Computed values

orthorhombic Cu₂SrGeSe₄ [Ama2, orthorhombic], Bi substituting for Ge, site fraction 1/4 by r2SCAN -> calculated widest gap near the Fermi level 0.816 eV, calculated gap between filled and empty levels 0.000 eV
monoclinic CaB₂N₄H₁₆ [C2/m, monoclinic], Si substituting for B, site fraction 1/6 by DSH -> calculated widest gap near the Fermi level 5.060 eV, calculated gap between filled and empty levels 3.513 eV, net spin moment of the cell 1 μB, largest spin moment on one atom 0.067 μB
tetragonal GaIn₆As₇ [I4̄m2, tetragonal] by HSE06 -> calculated widest gap near the Fermi level 0.422 eV, calculated gap between filled and empty levels 0.422 eV
BaBr2F8 [I-4] by r2SCAN -> calculated widest gap near the Fermi level 3.894 eV, calculated gap between filled and empty levels 3.894 eV
rhombohedral Al₂Ga₃ScN₆ [R3, rhombohedral], neutral Ga self-interstitial, 48-atom host supercell by r2SCAN+rVV10 -> calculated widest gap near the Fermi level 1.267 eV, calculated gap between filled and empty levels 0.000 eV
rhombohedral AgAsO₃ [R3̄, rhombohedral], Cu substituting for Ag, site fraction 1/8 by r2SCAN -> calculated widest gap near the Fermi level 0.518 eV, calculated gap between filled and empty levels 0.028 eV
orthorhombic SnTeS₄ [Pmn2₁, orthorhombic], In substituting for Te, site fraction 1/4 by DSH (remark: doubtful) -> calculated widest gap near the Fermi level 0.721 eV, net spin moment of the cell 0.500 μB, largest spin moment on one atom 0.071 μB
trigonal ordered Ga₀.₂₅Al₀.₇₅P₀.₂₅As₀.₇₅ [P3m1, trigonal], Sb substituting for P, site fraction 1/4 by DD-RSH-CAM -> calculated widest gap near the Fermi level 1.969 eV, calculated gap between filled and empty levels 1.969 eV
monoclinic HgCa₂Br₆ [C2/m, monoclinic] by RS-DDH -> calculated widest gap near the Fermi level 4.021 eV, calculated gap between filled and empty levels 4.021 eV
monoclinic ZnY₂O₄ [C2/m, monoclinic], Hg substituting for Zn, site fraction 1/4 by LDA -> calculated widest gap near the Fermi level 2.767 eV, calculated gap between filled and empty levels 2.767 eV
monoclinic HfKO₃ [C2/m, monoclinic], neutral K vacancy, 40-atom host supercell by HISS -> calculated widest gap near the Fermi level 4.886 eV, calculated gap between filled and empty levels 0.127 eV, net spin moment of the cell 1 μB, largest spin moment on one atom 0.202 μB
triclinic Ga₂BaSiSe₆ [P1, triclinic], neutral Se vacancy (site 4 of 6), 30-atom host supercell by LC-ωPBE -> calculated widest gap near the Fermi level 7.818 eV, calculated gap between filled and empty levels 7.818 eV; vs experiment: undoped Ga2BaSiSe6 (alloy, R3): band gap 2.88 eV
LiLa2FeO6 [R-3], Au substituting for Fe, 1 in 4 by r2SCAN0 (remark: not the ground state) -> calculated widest gap near the Fermi level 3.388 eV, calculated gap between filled and empty levels 3.388 eV, net spin moment of the cell 9 μB, largest spin moment on one atom 2.857 μB
monoclinic ReBa₂LiN₄ [P2₁/m, monoclinic], Rb substituting for Ba (4-fold site), site fraction 1/8 by HSE06 -> calculated widest gap near the Fermi level 2.266 eV, calculated gap between filled and empty levels 0.000 eV, net spin moment of the cell 1 μB, largest spin moment on one atom 0.201 μB
Cd4Hg2Se5Te [Cm], neutral Cd vacancy (site 2 of 4), 36-atom cell by TASK -> calculated widest gap near the Fermi level 1.215 eV, calculated gap between filled and empty levels 0.000 eV
AgBSe₂, 2D sheet by LDA -> calculated widest gap near the Fermi level 1.480 eV, calculated gap between filled and empty levels 1.480 eV
Li5CrCl8 [Cmmm], neutral Cr-on-Li antisite (site 2 of 2), 28-atom cell by optB88-vdW+U -> calculated widest gap near the Fermi level 1.472 eV, calculated gap between filled and empty levels 0.000 eV
rhombohedral BSiPN₄ [R3, rhombohedral], neutral B vacancy, 56-atom host supercell by DD-r2SCANH -> calculated widest gap near the Fermi level 3.539 eV, calculated gap between filled and empty levels 2.586 eV, net spin moment of the cell 3 μB, largest spin moment on one atom 0.570 μB
hexagonal Al₂GaP₃ [P6₃mc, hexagonal], Te substituting for P (next to 4 Al), site fraction 1/18 by PBEsol -> calculated widest gap near the Fermi level 1.340 eV, calculated gap between filled and empty levels 0.000 eV
tetragonal ordered Sc₀.₈Ga₀.₂N [I4/mmm, tetragonal], Ti substituting for Sc (site 2 of 2), site fraction 1/20 by r2SCAN -> calculated widest gap near the Fermi level 0.387 eV, calculated gap between filled and empty levels 0.000 eV
monoclinic Cu₂MgSiS₃Se [Cm, monoclinic], Te substituting for S (site 2 of 2), site fraction 1/12 by HSE06 -> calculated widest gap near the Fermi level 2.434 eV, calculated gap between filled and empty levels 2.434 eV
rhombohedral Bi₂Ag₃Rb₂Cs [R3̄m, rhombohedral] by r2SCAN+D3(BJ)-ATM -> calculated widest gap near the Fermi level 1.295 eV, calculated gap between filled and empty levels 1.295 eV
monoclinic NbLaBa₂O₆ [C2/m, monoclinic], Ca substituting for Ba, site fraction 1/6 by DSH -> calculated widest gap near the Fermi level 5.829 eV, calculated gap between filled and empty levels 5.829 eV
TiGeO4 [Pmmm] by HSE06 -> calculated widest gap near the Fermi level 3.190 eV, calculated gap between filled and empty levels 3.190 eV
CrVO4-type InPO4 [Cmcm], Hg substituting for In, 1 in 8 by HSE06 -> calculated widest gap near the Fermi level 3.366 eV, calculated gap between filled and empty levels 0.749 eV, net spin moment of the cell 1 μB, largest spin moment on one atom 0.247 μB; vs experiment: undoped InPO4 (orthorhombic, Cmcm): band gap 4.5 eV
2H β-CuCNS, Te substituting for Cu, site fraction 1/8 by HSE06 -> calculated widest gap near the Fermi level 1.375 eV, calculated gap between filled and empty levels 0.879 eV, net spin moment of the cell 1 μB, largest spin moment on one atom 0.513 μB; vs experiment: undoped CuCNS (P63mc): band gap 3.6 eV
monoclinic SbSI [C2/m, monoclinic] by DD-PBE0 -> calculated widest gap near the Fermi level 1.948 eV, calculated gap between filled and empty levels 1.948 eV; vs experiment: SbSI (phase not stated): band gap 1.84 eV (indirect, microrods)
monoclinic SnPbSr₂O₆ [P2₁/c, monoclinic] by HSE06 -> calculated widest gap near the Fermi level 2.316 eV, calculated gap between filled and empty levels 2.316 eV
tetragonal ordered Ga₀.₈Al₀.₂P₀.₈As₀.₂ [I4̄, tetragonal] by SCAN+rVV10 -> calculated widest gap near the Fermi level 1.765 eV, calculated gap between filled and empty levels 1.765 eV
GaAl3P3As [Cm], neutral Cu interstitial, 32-atom cell by PBEsol -> calculated widest gap near the Fermi level 1.204 eV, calculated gap between filled and empty levels 0.000 eV
orthorhombic FeSr₄SbO₈ [Cmmm, orthorhombic], N substituting for O (next to 1 Fe), site fraction 1/16 by r2SCAN (remark: not the ground state) -> calculated widest gap near the Fermi level 1.429 eV, calculated gap between filled and empty levels 1.429 eV
trigonal Ca₂TeCl₂ [P3̄m1, trigonal] by DD-r2SCANH -> calculated widest gap near the Fermi level 4.511 eV, calculated gap between filled and empty levels 4.511 eV